LaMgOsH₆ (F4̄3m), element: H; PET-MAD, harmonic (on a structure that the potential relaxed and DFT didn't); lowest optical phonon at Γ (negative if imaginary) by a learned potential 121 cm⁻¹; highest phonon at Γ without the LO shift by a learned potential 1955 cm⁻¹; lowest phonon among the waves that double the cell (negative if imaginary) by a learned potential 49 cm⁻¹; most imaginary phonon (negative, or 0 if there is none) by a learned potential 0 cm⁻¹; top of the phonon spectrum by a learned potential 1955 cm⁻¹; mean phonon frequency by a learned potential 754 cm⁻¹
Ta₃Ru₄SnAs₂ (P3m1), element: Sn; a learned potential, harmonic, on a structure that the potential relaxed and DFT didn't; lowest optical phonon at Γ (negative if imaginary) by a learned potential 64 cm⁻¹; highest phonon at Γ without the LO shift by a learned potential 266 cm⁻¹; lowest phonon among the waves that double the cell (negative if imaginary) by a learned potential 30 cm⁻¹; most imaginary phonon (negative, or 0 if there is none) by a learned potential 0 cm⁻¹; top of the phonon spectrum by a learned potential 272 cm⁻¹; mean phonon frequency by a learned potential 162 cm⁻¹
Cs₃BaHTe₂ (I4mm), element: Ba; PET-MAD, harmonic (on a structure that the potential relaxed and DFT didn't); lowest optical phonon at Γ (negative if imaginary) by a learned potential 29 cm⁻¹; highest phonon at Γ without the LO shift by a learned potential 818 cm⁻¹; lowest phonon among the waves that double the cell (negative if imaginary) by a learned potential -5 cm⁻¹; top of the phonon spectrum by a learned potential 865 cm⁻¹
LiAlSi3O8 (C2), element: Li; a learned potential, harmonic, on a structure that the potential relaxed and DFT didn't; lowest optical phonon at Γ (negative if imaginary) by a learned potential 84 cm⁻¹; highest phonon at Γ without the LO shift by a learned potential 1124 cm⁻¹; lowest phonon among the waves that double the cell (negative if imaginary) by a learned potential 39 cm⁻¹; most imaginary phonon (negative, or 0 if there is none) by a learned potential 0 cm⁻¹; top of the phonon spectrum by a learned potential 1196 cm⁻¹; mean phonon frequency by a learned potential 530 cm⁻¹
CaCd₂Ge₂ (I4/mmm), element: Ca; PET-MAD, harmonic, on a structure that the potential relaxed and DFT didn't; lowest optical phonon at Γ (negative if imaginary) by a learned potential 38 cm⁻¹; highest phonon at Γ without the LO shift by a learned potential 239 cm⁻¹; lowest phonon among the waves that double the cell (negative if imaginary) by a learned potential 21 cm⁻¹; most imaginary phonon (negative, or 0 if there is none) by a learned potential 0 cm⁻¹; top of the phonon spectrum by a learned potential 239 cm⁻¹; mean phonon frequency by a learned potential 111 cm⁻¹
CsTlP₂Se₆ (Imm2), element: Tl; a learned potential, harmonic, on a structure that the potential relaxed and DFT didn't; lowest optical phonon at Γ (negative if imaginary) by a learned potential 21 cm⁻¹; highest phonon at Γ without the LO shift by a learned potential 507 cm⁻¹; lowest phonon among the waves that double the cell (negative if imaginary) by a learned potential -8 cm⁻¹; top of the phonon spectrum by a learned potential 518 cm⁻¹
Pd₃Hg₂ (I4/mmm); a learned potential, harmonic, on a structure that the potential relaxed and DFT didn't; lowest optical phonon at Γ (negative if imaginary) by a learned potential 78 cm⁻¹; highest phonon at Γ without the LO shift by a learned potential 186 cm⁻¹; lowest phonon among the waves that double the cell (negative if imaginary) by a learned potential 36 cm⁻¹; most imaginary phonon (negative, or 0 if there is none) by a learned potential 0 cm⁻¹; top of the phonon spectrum by a learned potential 192 cm⁻¹; mean phonon frequency by a learned potential 118 cm⁻¹
K₂Hg₆Te₃S₄ (P4̄2₁m), element: K; a learned potential, harmonic, on a structure that the potential relaxed and DFT didn't; lowest optical phonon at Γ (negative if imaginary) by a learned potential -7 cm⁻¹; highest phonon at Γ without the LO shift by a learned potential 279 cm⁻¹; lowest phonon among the waves that double the cell (negative if imaginary) by a learned potential 4 cm⁻¹; most imaginary phonon (negative, or 0 if there is none) by a learned potential -7 cm⁻¹; top of the phonon spectrum by a learned potential 282 cm⁻¹
Lu5YCu4 (P4/mmm), element: Y; a learned potential, harmonic, on a structure that the potential relaxed and DFT didn't; lowest optical phonon at Γ (negative if imaginary) by a learned potential 36 cm⁻¹; highest phonon at Γ without the LO shift by a learned potential 140 cm⁻¹; lowest phonon among the waves that double the cell (negative if imaginary) by a learned potential 18 cm⁻¹; most imaginary phonon (negative, or 0 if there is none) by a learned potential 0 cm⁻¹; top of the phonon spectrum by a learned potential 165 cm⁻¹; mean phonon frequency by a learned potential 99 cm⁻¹
KBaNb₂N₄ (P2₁/m); a learned potential, harmonic, on a structure that the potential relaxed and DFT didn't; lowest optical phonon at Γ (negative if imaginary) by a learned potential 75 cm⁻¹; highest phonon at Γ without the LO shift by a learned potential 873 cm⁻¹; lowest phonon among the waves that double the cell (negative if imaginary) by a learned potential 36 cm⁻¹; most imaginary phonon (negative, or 0 if there is none) by a learned potential -69 cm⁻¹; top of the phonon spectrum by a learned potential 873 cm⁻¹
LaZnGeO (P4/nmm); a learned potential, harmonic, on a structure that the potential relaxed and DFT didn't; lowest optical phonon at Γ (negative if imaginary) by a learned potential 65 cm⁻¹; highest phonon at Γ without the LO shift by a learned potential 459 cm⁻¹; lowest phonon among the waves that double the cell (negative if imaginary) by a learned potential 38 cm⁻¹; top of the phonon spectrum by a learned potential 535 cm⁻¹
KNbO₃ (potassium niobate) (C2/m); a learned potential, harmonic, on a structure that the potential relaxed and DFT didn't; lowest optical phonon at Γ (negative if imaginary) by a learned potential 35 cm⁻¹; highest phonon at Γ without the LO shift by a learned potential 870 cm⁻¹; lowest phonon among the waves that double the cell (negative if imaginary) by a learned potential -29 cm⁻¹; most imaginary phonon (negative, or 0 if there is none) by a learned potential -29 cm⁻¹; top of the phonon spectrum by a learned potential 916 cm⁻¹ [experiment: KNbO3 (orthorhombic perovskite, Amm2): highest zone-centre phonon = 602 cm⁻¹ (ceramic, 300 K, Raman scattering)]